Computed values

We ran r2SCAN on MoSi2-type FeAl2 (#139) and found that its formation energy is -0.26 eV/atom. Experiment gives FeAl2 (P-1) a formation enthalpy of -18.9 kcal/mol (298 K).
When chalcopyrite MgSnAs2 is calculated with r2SCAN, the formation energy is -0.41 eV/atom.
We ran r2SCAN on SbSiTe3 (#148) and found that its formation energy is -0.15 eV/atom.
When cubic VFeSb is calculated with r2SCAN, the formation energy is -0.12 eV/atom.
We ran r2SCAN on ZrTi2Sb (#131) (treated as non-magnetic) and found that its formation energy is -0.39 eV/atom.
We ran r2SCAN on KBiF4 (#123) and found that its formation energy is -2.77 eV/atom.
We ran r2SCAN on V4C (#141) and found that its formation energy is -0.25 eV/atom.
We ran r2SCAN on wurtzite zinc oxide and found that its formation energy is -1.64 eV/atom. As measured, it has a formation enthalpy of -348 kJ/mol, or -1.8 eV/atom (298 K).
We ran r2SCAN on PuGaSb2 (#20) and found that its formation energy is -0.59 eV/atom.
When MgNi2P (#62) is calculated with r2SCAN, the formation energy is -0.58 eV/atom.
When YNi2Al5 (#71) is calculated with r2SCAN, the formation energy is -0.61 eV/atom.
We ran r2SCAN on Ni2ZrGe (#62) and found that its formation energy is -0.60 eV/atom.
We ran r2SCAN on CuIn3P2S2 (P-4m2) and found that its formation energy is -0.50 eV/atom.
We ran r2SCAN on orthorhombic barium orthosilicate (#62) and found that its formation energy is -3.26 eV/atom. In experiments on it, the formation enthalpy is -2297 kJ/mol (298 K, calorimetry).